Computed values

formula	space group	case	theory	result	measured
HgZn7SeTe7	Pm	Sb substituting for Te (site 3 of 7), 1 in 14	r2SCAN	cell length a 7.422 Å; lattice constant b 4.308 Å; c 14.27 Å; mean dopant-site bond length (CN = 4) 2.624 Å; relative change in volume per atom -0.454 %	-
Co1 Fe3 Ni6 Pd2	Pm	Ga<sub>Fe</sub> center (next to 9 Ni and 3 Pd), site fraction 1/6	r2SCAN	cell length a 5.124 Å; lattice constant b 3.576 Å; c 8.064 Å; mean dopant-site bond length (CN = 12) 2.572 Å; relative change in volume per atom 0.403 %	-
Mn3 Si1	Fm-3m	Na<sub>Si</sub> center, site fraction 1/8	r2SCAN	cell length a 5.944 Å; mean dopant-site bond length (CN = 8) 2.708 Å; relative change in volume per atom 21.52 %	-
Al1 Sr6 Zn5	Cmmm	Ba<sub>Sr</sub> center (8-fold site), x_Ba = 16.7%	PBEsol	cell length a 5.436 Å; lattice constant b 16.29 Å; c 7.839 Å; mean dopant-site bond length (CN = 8) 3.385 Å; relative change in volume per atom 2.249 %	-
Sb1 Y2	P4/nmm	-	r2SCAN	cell length a 4.482 Å; c 8.451 Å; ρ<sub>calc</sub> 5.859 g/cc; mean nearest-neighbour (NN) spacing 3.136 Å; shortest interatomic distance d<sub>min</sub> 3.120 Å	-
Mg2Cd4S5Se	Cm	-	r2SCAN	cell length a 15.25 Å; lattice constant b 4.152 Å; c 9.821 Å	-
Al1 Cu1 Sc1 Zn1	F-43m	Y<sub>Sc</sub> center, site fraction 1/8	PBEsol	cell length a 6.248 Å; mean dopant-site bond length (CN = 8) 2.790 Å; relative change in volume per atom 1.566 %	-
Li1 Rh1 S2	P-3m1	-	HSE06	cell length a 3.543 Å; c 5.725 Å; ρ<sub>calc</sub> 4.643 g/cc; mean nearest-neighbour (NN) spacing 2.441 Å; mean interatomic distance between lithium and its 8 nearest neighbouring atoms 2.685 Å	-
Al2 Au1 Cu1 Ta8	P422	-	r2SCAN	cell length a 6.364 Å; c 5.058 Å; ρ<sub>calc</sub> 14.28 g/cc; mean nearest-neighbour (NN) spacing 2.616 Å; mean interatomic distance between aluminum and its 10 nearest neighbouring atoms 2.683 Å	-
C2 N2 S2 Sn1	P-1	-	r2SCAN+rVV10	cell length a 4.818 Å; lattice constant b 5.679 Å; c 10.24 Å	a = 4.924 Å (single crystal, single-crystal X-ray diffraction, on the paper's own axes)
Al1 As3 Ga2	Cc	-	r2SCAN	cell length a 12.00 Å; lattice constant b 6.921 Å; c 7.709 Å	-
Mg3RuO6	R-3	Mn substituting for Ru (site 2 of 2), 1 in 4	r2SCAN	cell length a 8.537 Å; c 10.04 Å; mean dopant-site bond length (CN = 6) 1.894 Å; relative change in volume per atom -1.163 %	-